{"compound": "MgTe", "space_group": "#216", "system": "-3.6% strain along [001], no Poisson relaxation", "method": "WC", "calculated band gap Eg [eV]": 2.38, "experimental value": "unstrained MgTe (F-43m): band gap 3.5 eV (quoted in the Experimental column of Table 1)"}
{"compound": "ReAg8", "space_group": "I4/mmm", "system": "on the lattice of RePt8", "method": "AM05", "calculated band gap Eg [eV]": 0.00}
{"compound": "Y3Ag3ZrTe8", "space_group": "#166", "system": "using the Y3In3ZrTe8 cell parameters", "method": "HSE06", "calculated band gap Eg [eV]": 0.97}
{"compound": "Na2CuAs", "space_group": "#63", "system": "+2% strain along [001], no Poisson relaxation", "method": "r2SCANh", "calculated band gap Eg [eV]": 1.34}
{"compound": "Mg2Cd2SeS3", "space_group": "Pmm2", "method": "HSE06", "calculated band gap Eg [eV]": 1.72}
{"compound": "CuAgZnGeS4", "space_group": "#82", "system": "sheared by +1.12% between the [110] and [001] axes", "method": "PBEsol+D3(BJ)", "calculated band gap Eg [eV]": 0.37}
{"compound": "Ga5Al3Sb7As", "space_group": "Pm", "method": "TM", "calculated band gap Eg [eV]": 0.60}
{"compound": "ordered Cs0.5K0.5Br", "space_group": "#166", "system": "under 3 GPa", "method": "HSE06", "calculated band gap Eg [eV]": 5.84}